DFT results

Q: What does r2SCAN+U, quasi-harmonic to first order give for spinel CoCr2O4 [Fd-3m]?
A: The mean linear thermal expansion at 300 K by r2SCAN+U is 5.0 10⁻⁶/K, the mean linear thermal expansion from 300 to 1000 K by r2SCAN+U is 6.6 10⁻⁶/K, the mean Grüneisen parameter at 300 K by r2SCAN+U is 1.02 and the thermal pressure coefficient at 300 K by r2SCAN+U is 2.91 MPa/K.
Experimentally, it has a linear thermal expansion coefficient of 7.4 10⁻⁶/K (298 to 1173 K, Setsys thermal analyser).

Q: What does first-order quasi-harmonic phonons in HSE06 (with r2SCAN's k-mesh correction) give for ZnGaAlO$_{4}$ [Imma, No. 74]?
A: The share of the positive part of the expansion at 300 K that modes with a negative Grüneisen parameter cancel, by HSE06 is 0.00 %.